According to PET-OMAD-S+D3(BJ) (machine-learned potential), Li2TlGaSe4 (I-4, #82) has a modulus of rigidity (Hill average) of 13.79 GPa, an E_VRH of 36.90 GPa, a C11 of 47.41 GPa, a C12 of 30.21 GPa, a C13 of 33.43 GPa and a C33 of 54.53 GPa.

According to PBEsol, ZnHfO3 (R3c) (+0.75% uniaxial strain along [1-100]) has an E_strain of 0.421 meV per atom and a uniaxial normal stress (compression negative) of 1.569 GPa.

According to PBEsol on HSE06 bands + SOC, AlSiS (R-3m, #166) (+1.5% (0001) biaxial strain) (remark: doubtful) has a μn (directional avg., T = 300 K) of 55.14 cm² V⁻¹ s⁻¹, an electron mobility perpendicular to the strained plane at 300 K of 37.38 cm² V⁻¹ s⁻¹ and a hole mobility μh normal to the plane of strain at 300 K of 0.151 cm² V⁻¹ s⁻¹.

According to PET-OMat-S (machine-learned potential), La2RhTe (R-3m, #166) has a C44 of 25.97 GPa, a Poisson's ratio νH in the Hill approximation of 0.318, a longitudinal acoustic velocity (polycrystalline average) of 3.508 km s⁻¹, a vt (polycrystal) of 1.812 km s⁻¹ and a ΘD (elastic) of 193.4 K.

As measured, CuAlO2 (P63/mmc) at ambient pressure has a volume of 9.99 Å³/atom (diffraction). At the r²SCAN level, 2H-copper aluminum dioxide (at 8 gigapascals) shows a volume per atom of 9.5 A^3/atom.

At the HSE06 level, SrSnSO6 (P312, #149) shows a me* of 0.43 m_e.

At the r2SCAN+rVV10 level, SrPbCd2O2S2 (P3m1) (remark: without LO-TO splitting) shows a highest-frequency Γ mode without LO–TO splitting of 525 cm-1.

According to PBEsol, MgHfIrGa (F-43m, #216) has a formation energy from the elements of -0.56 eV per atom.

According to PBEsol, LiSeSbS (Pm, #6) (shear strain of +3% between the [001] and [010] directions) has an E_strain of 0.243 meV per atom and a shear stress σs of 0.159 GPa.

According to HSE03, Zr3InC (Pm-3m, #221) has a DOS near EF (about ±0.2 eV) of 0.412 states/eV per atom, a modulus of rigidity (Hill average) of 84.07 GPa, an E_VRH of 210.9 GPa, a C11 of 282.0 GPa, a C12 of 73.44 GPa and a C44 of 72.76 GPa.

According to DD-RSH-CAM+SOC, Cd3ZnTe3S (Pmm2, #25) (under uniaxial strain of +2% in the [001] direction) has a calculated electronic band gap of 1.33 eV.

At the r²SCAN level, Ba3SrCa2F6 (C2/m) shows a calculated density of 3.558 g/cm³, a mean nearest-neighbour distance of 2.403 Å, an a of 7.631 Å, a cell length b of 13.25 Å, a lattice constant c of 6.885 Å and a lattice parameter β (conventional cell) of 111.6 °.

According to HSE06, RbLaSSe (R3m, #160) has a calculated direct gap Eg,dir of 3.564 eV and a direction-averaged hole mass mh (harmonic mean) of 0.706 m_e.

According to vdW-DF2, Li2O (Pnma) (-2.4% biaxial strain in the (001) plane) has an E_strain of 5.424 meV per atom and a mean in-plane normal stress in the tension-positive convention of -4.430 GPa.

At the AM05 level, MgScPtCu (F-43m, #216) (remark: doubtful: it includes the strain energy of another functional's geometry) shows a formation energy from the elements of -0.64 eV per atom.

When Mo3Ge (Pm-3n) is measured, the formation enthalpy is -21 kJ/mol. At the LDA level, A15 Mo3Ge shows a formation energy from the elements of -0.21 eV per atom.